Compound & Symmetry & System & experiment & Theory & Remark & Result \\
\hline
GaAlN2 & R3m & (11-20) surface, 9.4 Å film & - & LAK & doubtful: it includes the strain energy of another functional's geometry & surface energy 2.21 J/m² \\
MoSeTe & P-3m1 & sheet, 2 layers & - & rev-vdW-DF2 & - & electron affinity 4.64 eV \\
Cd₃S₂Se(11-20) & #164 & 3.9 Å film & - & DFT (r2SCAN) & - & mean distance to the nearest neighbour 2.510 Å; distance between the film's outermost nuclei 2.516 Å; shortest distance between two atoms 2.482 Å \\
hexagonal zinc sulphide(11-20) & - & 5.8 Å film & bulk ZnS (2H, P63mc): band gap = 3.91 eV (2 K, gap at Gamma) & DFT-LDA & - & computed band gap 2.54 eV \\
Si3Ge2Sn & P3m1 & (11-20) surface, 8.1 Å film, hydrogen-capped & - & HSE06@PBE & - & ionization potential 4.94 eV \\
ordered Ga₀.₂₅Al₀.₇₅P₀.₇₅As₀.₂₅ & #25 & neutral As-on-P antisite (AsP) (site 1 of 3), 32-atom cell & - & DFT (PBEsol) & doubtful & computed widest gap near the Fermi level 1.316 eV \\
SrGa₄ & #139 & - & a = 4.43, c = 10.71 Å (BaAl4 type) & DFT (PBEsol) & - & lattice constant a 4.403 Å \\
t-zirconium dioxide(100) & - & 10.7 Å film & ZrO2 (phase not stated): electron affinity = 2.4 eV & SCAN & - & electron affinity 1.96 eV \\
Pd₃P₂S₈ (palladium thiophosphate) & #164 & ultrathin sheet, 2 layers & - & PBE+D3(BJ) & - & ionization potential 6.25 eV \\
ordered PtSe₁.₅Te₀.₅ & #156 & ultrathin sheet, 3 layers & - & PBE+D3(BJ) & - & cleavage energy 0.81 J/m² \\
ordered Sn₀.₅Ge₀.₂₅Si₀.₂₅ & #156 & - & - & MACE-MPA-0 (machine-learned potential) & - & shear modulus (Hill average) 18.01 GPa; Young's modulus (Hill average) 48.28 GPa; elastic constant C11 73.41 GPa; elastic constant C12 39.71 GPa; elastic constant C13 33.56 GPa; elastic constant C33 94.70 GPa \\
TiNbCN & #123 & neutral missing Nb atom (VNb), 32-atom cell & - & AM05 & - & density of states within about 0.4 eV of the Fermi level 0.370 states/eV per atom \\
ordered PbZr₀.₅Ti₀.₅O₃ & #38 & - & - & DFT (PBE) & without LO-TO splitting & top optical phonon 780 cm⁻¹ \\
ordered RuP₀.₅As₀.₅(010) & #26 & 12.9 Å film & - & DFT (PBE) & - & mean distance to the nearest neighbour 2.293 Å; distance between the film's outermost nuclei 11.68 Å; shortest distance between two atoms 2.193 Å \\
HfWCN & P3m1 & (11-20) surface, 4.5 Å film & - & PET-OMAD-S (machine-learned potential) & - & surface energy 2.85 J/m² \\
SrPd₂BiP & #107 & - & - & r²SCAN+rVV10 & - & computed band gap 0.00 eV \\
BiSbAs₂O₁₀ & #2 & - & - & DFT (PBE) & - & lattice constant a 5.554 Å; lattice constant b 5.767 Å; lattice constant c 7.404 Å \\
ordered Sn₀.₂₅Si₀.₇₅ & #42 & - & - & DFT (PBEsol) & - & volume 24.5 Å³ per atom \\
zinc blende boron nitride(110) & - & 7.6 Å film & BN (hexagonal (h-BN), P63/mmc): smallest direct gap = 6.4 eV (film, 300 K, photocurrent spectroscopy) & DFT (r2SCAN) & - & computed smallest direct gap 3.717 eV \\
ordered Li₀.₅Na₀.₅Cl₀.₅Br₀.₅ & #160 & S substitutional on Br (SBr), under -1.5% of biaxial strain in the (0001) plane, 1 in 7 & - & optB86b-vdW & - & net spin moment of the cell 1 μB; largest spin moment on one atom 0.418 μB \\
InGaS2 & P63mc & sheet, 2 layers & - & optB88-vdW & doubtful & hole mass (harmonic mean over directions) 3.784 m_e \\
Hf₃S₂Se₂Te₂ & - & As substitutional on Te (AsTe) in a sheet, 1 in 6 & - & DFT (PBEsol) & doubtful & work function 5.35 eV \\
ordered Si₀.₅Ge₀.₅ & #44 & under -1% of biaxial strain in the (001) plane ({100} on the underlying tetragonal axes) & - & DFT (PBEsol) & - & lattice constant a 3.877 Å; lattice constant b 6.706 Å; lattice constant c 6.868 Å \\
Y₂O₃ (yttria) & #167 & (0001) face, 10.0 Å film & bulk Y2O3 (cubic, Ia-3): band gap = 5.6 eV & HSE06@PBE & - & computed band gap 3.80 eV \\
Li₂NbBiO₆ & #148 & - & - & DFT (PBEsol) & without LO-TO splitting & top optical phonon 752 cm⁻¹ \\
gamma-alane(010) & - & 7.3 Å film & - & DFT (PBEsol) & doubtful: the cells may differ in a second way, such as a distortion that only some of them made, so their differences needn't come from the stated change & ionization potential 6.99 eV \\
hP12-tungsten diboride & #194 & P substitutional on B (PB) (site 3 of 3), 1 in 32 & - & DFT (r2SCAN) & - & substitution energy 4.73 eV \\
rock salt strontium sulphide(110) & - & 12.9 Å film & - & PET-OMAD-S+D3(BJ) (machine-learned potential) & - & surface energy 1.18 J/m² \\
ordered Sb₂Se₁.₂₅S₁.₇₅ & #6 & - & - & PBE+D3(BJ) & - & density 5.357 g/cm³; mean distance to the nearest neighbour 2.587 Å; lattice constant a 11.04 Å; lattice constant b 3.898 Å; lattice constant c 11.48 Å; β of the conventional cell 90.45 ° \\
wurtzite zinc(II) selenide(10-10) & #186 & 10.5 Å film & ZnSe (F-43m): surface energy = 0.6 J/m² ((110) face, fracture energy, fracture experiments) & DFT-LDA & doubtful: it includes the strain energy of another functional's geometry & surface energy 0.52 J/m² \\
rhombohedral bismuth(0001) & - & 7.7 Å film & Bi (phase not stated): mean surface energy = 0.55 J/m² (523 K) & DFT-LDA & - & surface energy 0.35 J/m² \\
ordered In₀.₅Al₀.₅P₀.₅As₀.₅(11-20) & #156 & 4.1 Å film & - & PBE+D3(BJ) & - & computed smallest direct gap 2.092 eV \\